{"compound": "Cr5 Sc1", "space_group": "No. 12", "method": "GGA-PBEsol", "electronic DOS in a window of about ±0.4 eV centered on the Fermi energy [states/eV per atom]": 0.940}
{"compound": "Cs3Bi2Br9", "space_group": "P-3m1", "method": "HSEsol", "calculated widest gap in the density of states around E_F [eV]": 3.158, "calculated HOMO-LUMO gap [eV]": 3.158, "measured": "optical gap = 2.62 eV (powder, absorption edge)"}
{"compound": "Ca2 Fe1 O6 W1", "space_group": "No. 146", "system": "Nb_W, 1 in 4", "method": "GGA-PBEsol", "electronic DOS in a window of about ±0.4 eV centered on the Fermi energy [states/eV per atom]": 0.268, "spin polarization near the Fermi level [%]": -98.19, "M_tot per cell [Bohr magnetons]": 17, "maximum atom-resolved spin moment [Bohr magnetons]": 3.582}
{"compound": "C5 Hf2 Ta4", "space_group": "No. 12", "system": "Si_C (next to 6 Hf), 1 in 15", "method": "HSE", "electronic DOS in a window of about ±0.4 eV centered on the Fermi energy [states/eV per atom]": 0.248}
{"compound": "Ga1 In7 P6 Sb2", "space_group": "No. 8", "system": "neutral V_P (site 4 of 4), 32-atom cell, from the pure elements", "method": "r2SCAN+SOC", "remark": "doubtful: it includes the strain energy of another functional's geometry", "energy of formation [eV]": 2.69}
{"compound": "Co1 Fe3 Mn1(110)", "space_group": "No. 44", "system": "7.9 Å film", "method": "HSE", "remark": "doubtful", "vacuum work function [eV]": 4.84}
{"compound": "Ba1 Ir2 Sn2(101)", "space_group": "No. 139", "system": "8.3 Å film", "method": "r²SCAN", "specific surface energy [J m⁻²]": 0.95}
{"compound": "Ru5 Ta1 Ti4", "space_group": "No. 123", "method": "MACE-MPA-0 (machine-learned potential)", "atomic volume [A^3/atom]": 14.8}